We ran PBEsol on Rb2SeCl4IBr (I4mm) and found that its average high-frequency dielectric constant is 4.300, its zero-frequency electronic refractive index (directional average) is 2.074 and its double refraction (ne − no) is 0.245.
When Sr5S4Se (C2/m) is calculated with r2SCAN, the average high-frequency dielectric constant is 4.360 and the zero-frequency electronic refractive index (directional average) is 2.088.
When CaSr3K2Rb2As4 (Fmm2, no. 42) is calculated with PBEsol (remark: doubtful), the average high-frequency dielectric constant is 6.133 and the zero-frequency electronic refractive index (directional average) is 2.477.
We ran r2SCAN+D4 on InAgAt4 (I-4, no. 82) ((001)-plane biaxial strain: +0.8%) and found that its average high-frequency dielectric constant is 4.921 and its zero-frequency electronic refractive index (directional average) is 2.218.
When HfSe2 (Pbca, no. 61) is calculated with r2SCAN (remark: doubtful), the average high-frequency dielectric constant is 12.05 and the zero-frequency electronic refractive index (directional average) is 3.471. In the lab, HfSe2 (P-3m1) shows an electronic permittivity of 7.25 (in the basal plane, FTIR micro-reflectance) and a refractive index of 2.84.
We ran r2SCAN+D4 on MgRbH2F (P4/mmm, no. 123) and found that its average high-frequency dielectric constant is 2.864, its zero-frequency electronic refractive index (directional average) is 1.692 and its double refraction (ne − no) is -0.077.
When BaHBr2 (P2/m, no. 10) is calculated with PBEsol, the average high-frequency dielectric constant is 3.521 and the zero-frequency electronic refractive index (directional average) is 1.876.
We ran SOGGA on PbHfO4 (I4_1/a, no. 88) and found that its average high-frequency dielectric constant is 6.652 and its zero-frequency electronic refractive index (directional average) is 2.579.
When CsRbAl2S4 (C2) is calculated with r2SCAN+D4, the average high-frequency dielectric constant is 3.288 and the zero-frequency electronic refractive index (directional average) is 1.813.
When Ca4TeSeF4 (Cmmm, no. 65) is calculated with r2SCAN+D3(BJ), the average high-frequency dielectric constant is 4.266 and the zero-frequency electronic refractive index (directional average) is 2.066.
We ran PBEsol on BiInRb2I6 (R3, no. 146) (remark: doubtful) and found that its average high-frequency dielectric constant is 7.374 and its zero-frequency electronic refractive index (directional average) is 2.716.
We ran PBEsol on Al2Li2SeTe3 (C2, no. 5) and found that its average high-frequency dielectric constant is 6.087 and its zero-frequency electronic refractive index (directional average) is 2.467.